rigid-ion Morse (force field) predicts that ScAlO3 (space group R32) (+2% biaxial strain in the (0001) plane) has a volume of 10.3 Å³ per atom. In experiments on unstrained ScAlO3 (Pnma), the volume is 9.30 Å³/atom (283 K, diffraction).
DFT-PBEsol predicts that polydymite (trinickel tetrasulfide) (+1.5% uniaxial strain along [111]) has a volume of 14.5 Å³ per atom. In the lab, unstrained Ni3S4 (Fd-3m) shows a volume of 16.05 Å³/atom (diffraction).
PET-OMat-S (machine-learned potential) predicts that SiWO5 (space group I4mm) (at 5 GPa) has a volume of 14.8 Å³ per atom.
DFT-PBE predicts that monoclinic CoCrSi<sub>2</sub> (space group P2<sub>1</sub>, #4) has a volume of 11.6 Å³ per atom.
DFT (LDA) predicts that rhombohedral In<sub>2</sub>S<sub>3</sub> (indium sulphide) (space group R-3m, #166) (+1% uniaxial strain along [1-100]) has a volume of 21.3 Å³ per atom. As measured, unstrained In2S3 (R-3c) has a volume of 21.83 Å³/atom (diffraction).
DFT-PBEsol gives orthorhombic TaZr<sub>2</sub>MoB<sub>8</sub> (space group Pmmm, #47) a volume of 9.4 Å³ per atom.
GFN1-xTB (tight binding) predicts that tetragonal GaAl<sub>2</sub>As<sub>3</sub> (space group I-4m2, #119) (+2% uniaxial strain along [001]) has a volume of 22.6 Å³ per atom.
DFT-PBE gives monoclinic ordered Hf<sub>0.5</sub>Ti<sub>0.5</sub>GeSi (space group C2, #5) (+1.6% uniaxial strain along [001]) a volume of 16.3 Å³ per atom.
DFT-PBEsol gives zinc-blende AlAs (space group F-43m) (+0.5% biaxial strain in the (001) plane) a volume of 23.6 Å³ per atom. When unstrained AlAs (F-43m) is measured, the volume is 22.67 Å³/atom (diffraction).
DFT (LDA) gives cubic BaPbTi<sub>2</sub>O<sub>6</sub> (space group Fm-3m, #225) a volume of 12.1 Å³ per atom.
DFT (LDA) predicts that hexagonal ordered In<sub>0.5</sub>Ga<sub>0.5</sub>S<sub>0.5</sub>Se<sub>0.5</sub> (space group P-6m2, #187) has a volume of 24.1 Å³ per atom.
PET-OMAD-S (machine-learned potential) predicts that rhombohedral ordered Ge<sub>0.3</sub>Si<sub>0.7</sub> (space group R3m, #160) has a volume of 20.8 Å³ per atom.
PBE+D3(BJ) predicts that LiAuS (space group Fddd) has a volume of 18.1 Å³ per atom. In the lab, it shows a volume of 18.69 Å³/atom (153 K, diffraction).
DFT-r2SCAN gives orthorhombic BaSi<sub>6</sub>N<sub>8</sub> (space group Imm2, #44) a volume of 12.0 Å³ per atom.
PET-OMat-S+D3(BJ) (machine-learned potential) gives Te2As2S (space group C2/m) (-1.2% biaxial strain in the (100) plane) a volume of 24.7 Å³ per atom.
DFT-PBEsol predicts that orthorhombic CoAgCu (space group Imm2, #44) (at 1.5 GPa) has a volume of 12.8 Å³ per atom.